Simulation summary

## Cu₃PS₄ (copper thiophosphate) (space group No. 121)
r²SCAN+rVV10 results
atomic volume: 16.9 Å³/atom
lab value: Cu3PS4 (Pmn21): volume 17.52 Å³/atom (diffraction)

## GaP grown at 1000 °C (anion share 0.75) with Mg at a doping level of 10^17.35 cm⁻³
HSE (33% exact exchange) with charged-cell correction results
acceptor ionization energy E_A: 0.0392 eV

## Mg3ZnGaTaO8 (space group R3m)
DFT (r2SCAN) results
formation energy from the elements: -2.66 eV atom⁻¹

## H|Ge2|Br at +0.18% strain with 20.4×10¹² electrons per cm²
VASP (PBE, rigid bands) results
Stark shift of E_g: -64 meV
gate bias: 2.72 V
capacitive equivalent oxide thickness (CET): 1.88 nm